cubic La6GdSe8 (#225) was studied in PBEsol+U+SOC, where its maximum site-projected spin moment equals 6.895 μB and its max. abs. orbital moment on a single atom equals 0.003 μB.
Within HISS, CsUZrTe5 (Pmma) (+1.5% shear strain between [001] and [010]) is found to have a maximum site-projected spin moment of 2.069 μB.
Within rev-vdW-DF2, monoclinic MoTlOCl4 (#5) (under uniaxial strain of +3% in the [001] direction, other dimensions fixed) is found to have a maximum site-projected spin moment of 0.775 μB, a strain energy Es of 1.917 meV/atom and a tension-positive uniaxial stress of 1.079 GPa.
Within sX-LDA, rhombohedral PrAlH6 (#166) is found to have a maximum site-projected spin moment of 1.909 μB.
tetragonal EuFCl (#129) (uniaxial strain ε = +1% along [001]) was studied in r2SCAN, where its maximum site-projected spin moment equals 6.598 μB, its strain energy Es equals 0.199 meV/atom and its tension-positive uniaxial stress equals 0.526 GPa.
Measurements on unstrained CuFeS2 (chalcopyrite, tetragonal, I-42d) find an ordered moment of 3.57 μB (for Fe, 4.2 K, powder neutron diffraction). Within r2SCAN, tetragonal copper iron sulfide (#82) (uniaxial strain ε = +1.5% along [001]) (remark: doubtful: the cell may not be fully relaxed) is found to have a maximum site-projected spin moment of 3.264 μB.
Within HSE06, trigonal CsNiRhCl6 (#162) is found to have a maximum site-projected spin moment of 1.526 μB.
In the lab, unstrained MnSO4 (Cmcm) shows an ordered moment of 4.8 μB (for Mn, 4.2 K, neutron powder diffraction). Within optB86b-vdW, alpha-manganese sulfate ((001) biaxial strain, ε∥ = -3.6%, ε⊥ = 0) is found to have a maximum site-projected spin moment of 4.521 μB.
rhombohedral Sr8RuPtO12 (#148) was studied in MS0, where its maximum site-projected spin moment equals 1.486 μB.
monoclinic ScBi3Fe2O9 (#12) was studied in HISS, where its maximum site-projected spin moment equals 4.157 μB.
Within HSE03, Mo2Re2S3Te5 (P3m1) (at 1 GPa) is found to have a maximum site-projected spin moment of 0.793 μB.
Measurements on unstrained CuV2O6 (triclinic, P-1) find an ordered moment of 0.7 μB (for Cu, 0 K, powder neutron diffraction with NMR extrapolation). Within SCAN, triclinic copper metavanadate (#2) (uniaxial strain ε = +2% along [001]) is found to have a maximum site-projected spin moment of 0.684 μB.